{"formula": "CoS2", "sg": "Pa-3", "xc": "rev-vdW-DF2", "net magnetization [Bohr magnetons per atom]": 0.33, "measured": "saturation moment per atom 0.28 μB (pyrite)"}
{"formula": "B2 YMg", "xc": "r2SCAN+D4", "average volume per atom [Å³ per atom]": 27.5, "measured": "volume 27.65 Å³/atom (diffraction)"}
{"formula": "rutile GeO2", "sg": "P4_2/mnm", "xc": "PBEsol, Reuss's bound, as under hydrostatic pressure", "B0 [GPa]": 222, "measured": "bulk modulus 257.6 GPa (rutile structure, 298 K, adiabatic)"}
{"formula": "cubic PbF2", "xc": "r2SCAN", "unit cell dimension a [Å]": 5.924, "measured": "a = 5.927 Å (β, fluorite type)"}
{"formula": "Ni2MnGa", "sg": "Fm-3m", "xc": "LAK", "unit cell dimension a [Å]": 5.895, "measured": "a = 5.822 Å (L2_1, single crystal)"}
{"formula": "K2Te", "sg": "Fm-3m", "case": "on the r2SCAN+rVV10 structure", "xc": "an optimally tuned hybrid with spin-orbit coupling", "calculated minimum direct band gap [eV]": 4.11}
{"formula": "orthorhombic perovskite NaOsO3", "xc": "PBE", "remark": "in its own antiferromagnetic order", "net magnetization [Bohr magnetons per atom]": 0.00}
{"formula": "Re2P", "sg": "Pnma", "xc": "r2SCAN", "single-crystal elastic constant C66 [GPa]": 190}
{"formula": "orthorhombic SiP", "sg": "Cmc2_1", "xc": "B3LYP", "remark": "it relaxed far from the starting structure", "average volume per atom [Å³ per atom]": 36.7, "measured": "volume 20.64 Å³/atom (293 K, diffraction)"}
{"formula": "CaC2-type LuC2", "sg": "I4/mmm", "xc": "rev-vdW-DF2", "average volume per atom [Å³ per atom]": 12.6}
{"formula": "AgIO3", "sg": "Pca21", "case": "on the r2SCAN+rVV10 structure", "xc": "r2SCAN+rVV10 with independent particles and HSE06's gap, where absorption reaches 1 per μm", "remark": "by direct transitions alone, 0.14 eV above the indirect gap", "calculated optical bandgap (Eg^opt) [eV]": 3.97, "measured": "band gap 3.4 eV (approximate value)"}
{"formula": "Cs2AgF4", "sg": "Cmce", "xc": "r2SCAN", "average volume per atom [Å³ per atom]": 21.2, "measured": "Cs2AgF4 (I4/mmm): volume 21.27 Å³/atom (diffraction)"}